Calculated properties

Compound & Space group & Case & Functional & Remark & Result & experimental value \\
\hline
HfWO$_4$ & Pmn2$_1$, No. 31 & -1.2% (001) biaxial strain & r²SCAN & - & density of states N(E) averaged over approximately E$_F$ ± 0.4 eV 0.324 states/eV per atom & - \\
Y$_2$AlN$_3$ & Immm, No. 71 & - & PBEsol & - & bulk modulus K 180 GPa & - \\
SnGe$_2$C$_3$ & Imm2, No. 44 & keeping the SnSi$_2$C$_3$ lattice & PBEsol & - & calculated energy band gap 1.19 eV & - \\
ZrCoH$_3$ & Cmcm, No. 63 & +1.5% (001) biaxial strain & PBEsol & - & magnetic moment per atom 0.08 μ_B/atom & - \\
ZrCo$_3$B$_2$ & P6/mmm, No. 191 & - & PBEsol & - & lowest zone-centre optic mode frequency (negative when imaginary) 148.6 1/cm & - \\
Y3GaN4 & R-3m & - & SevenNet-0 (machine-learned potential) & - & bulk modulus K 156 GPa & - \\
MoSeTe & P$\bar{3}$m1, No. 164 & -2.4% (0001) biaxial strain & PBE+D3(BJ) & - & volume 21.1 Å³/atom & - \\
2H delafossite AgInO$_2$ & - & - & MACE-MPA-0 (machine-learned potential) & - & volume 15.6 Å³/atom & AgInO2 (R-3m): volume = 14.63 Å³/atom (diffraction) \\
Co$_7$Ni & Pmm2, No. 25 & -0.75% (001) biaxial strain & r²SCAN & - & magnetic moment per atom 1.62 μ_B/atom & - \\
Ga$_2$PAs & P$\bar{4}$m2, No. 115 & - & PBE & without LO-TO splitting & ω$_{max}$(Γ) 346 1/cm & - \\
WZrS$_4$ & C2, No. 5 & - & PBE & - & total energy with respect to the I$\bar{4}$-ordered phase -69.72 meV per atom & - \\
Zr$_2$Ag & I4/mmm, No. 139 & - & LDA & - & lattice parameter a 3.179 angstrom; length of lattice vector c 11.85 angstrom; density ρ 8.049 g cm⁻³; mean NN distance 2.955 angstrom & a = 3.246, c = 12.004 Å (X-ray powder diffraction) \\